Simulation summary

Within MACE-MPA-0 (machine-learned potential), Mn2SeTe (P4/mmm) (remark: not the ground state) is found to have a formation energy per atom of -0.21 eV atom⁻¹.
Within PET-OMat-S (machine-learned potential), TaVC2 (P-6m2) is found to have a K_0 of 232 GPa.
Within DFT (PBEsol), Ta2NbVC3 (R3m) (at 10 GPa) is found to have a DOS near E_F (about ±0.2 eV) of 0.426 states/eV per atom.
Within PET-OMat-S (machine-learned potential), Cr2WMoN4 (P3m1) is found to have a K_0 of 287 GPa.
Within r2SCAN+rVV10, silicon carbide (P3m1) is found to have a volume of 10.9 A^3/atom. In the lab, SiC (27-layer polytype, R3m) shows a volume of 10.34 Å³/atom (diffraction).
Within DFT (PBEsol), rock-salt yttrium arsenide (Fm-3m) is found to have a unit-cell edge length a of 5.751 Å, a crystal density of 5.722 g/cc and an average nearest-neighbor distance of 2.875 Å. As measured, it has a = 5.786 Å (diffraction) and a density of 5.59 g/cm³ (cubic).
Within DFT (PBE), an atomically thin sheet of ZIS (in-plane ε_xx = ε_yy = +1.2%) (remark: without LO-TO splitting) is found to have an ω_max(Γ) of 356 cm⁻¹.
Ag3AuCu2Sn2 (Amm2) was studied in PET-OMat-S (machine-learned potential), where its K_0 equals 83 GPa.